Calculated properties

* Ag₂BaS₂ (space group P3̄m1, trigonal): r²SCAN+rVV10 volume 23.6 Å³ per atom; vs experiment: volume 23.97 Å³/atom (diffraction)
* OsIr3PtBe3 (space group P4mm): BEEF-vdW volume 12.0 Å³ per atom
* La₂CI (space group P6₃/mmc, hexagonal): GGA-PBEsol volume 26.0 Å³ per atom
* Rb₂In₄O₇ (space group P3̄1m, trigonal): r²SCAN+rVV10 volume 15.5 Å³ per atom
* HoTiTaO₆ (space group Pna2₁, orthorhombic): r²SCAN volume 11.6 Å³ per atom
* Ti2B (space group Cmcm): r²SCAN volume 13.0 Å³ per atom
* TmPt₄Al (space group I4/mmm, tetragonal): GGA-PBEsol volume 15.7 Å³ per atom
* Li₂GeN₂ (space group P3̄m1, trigonal): r²SCAN volume 8.6 Å³ per atom
* scandium chloride (ScCl₃) (space group P6₃/mcm, hexagonal): r²SCAN volume 29.2 Å³ per atom; vs experiment: ScCl3 (R-3): volume 26.11 Å³/atom (293 K, diffraction)
* pyrite-type rhodium diselenide: r²SCAN volume 18.4 Å³ per atom; vs experiment: volume 17.84 Å³/atom (diffraction)
* perovskite cadmium metastannate: r²SCAN volume 12.1 Å³ per atom
* Na₂CuBN₂ (space group P3̄m1, trigonal): HSE volume 16.5 Å³ per atom
* ZrV2O7 (space group R-3): r²SCAN volume 19.4 Å³ per atom
* Zr₂MoRu (space group Fm3̄m, cubic): LDA volume 16.9 Å³ per atom
* AgAu (space group P4/nmm, tetragonal): r²SCAN volume 17.4 Å³ per atom
* CsYSCl₂ (space group P4/mmm, tetragonal): r²SCAN+rVV10 volume 30.1 Å³ per atom